Simulation summary

| crystal | space group | functional | remark | volume per atom [Å^3/atom] | expt. |
|---|---|---|---|---|---|
| 9R elemental lithium | - | DFT-PBEsol | - | 20.1 | volume = 21.06 Å³/atom (20 K, diffraction) |
| triclinic cupric tungstate | - | DFT-PBEsol | not the ground state | 11.1 | volume = 11.02 Å³/atom (diffraction) |
| CsBiN | C2/m | r2SCAN+SOC | - | 37.7 | - |
| tetragonal indium metal (In) | No. 139 | DFT-r2SCAN | - | 26.3 | volume = 26.02 Å³/atom (diffraction) |
| Zn5S2SeTe2 | I-4m2 | Stillinger-Weber (force field) | - | 24.0 | - |
| orthorhombic Nb₅Co₄Ru₂Pt | No. 44 | DFT-r2SCAN | - | 14.4 | - |
| tetragonal Hf₃Au₄ | No. 139 | PET-OMAD-S (machine-learned potential) | - | 18.4 | - |
| orthorhombic ordered Ta₀.₅Nb₀.₅NiSi | No. 31 | HISS | - | 13.1 | - |